NaFeZr2F11 (C2/m): calculated and measured properties

### Volume
| source | value | notes |
|---|---|---|
| GGA-PBE | 14.95 Å³/atom | calculated |
| r²SCAN+U | 14.45 Å³/atom | calculated |
| r²SCAN | 14.38 Å³/atom | calculated |
| experiment | 14.17 Å³/atom | 293 K, diffraction |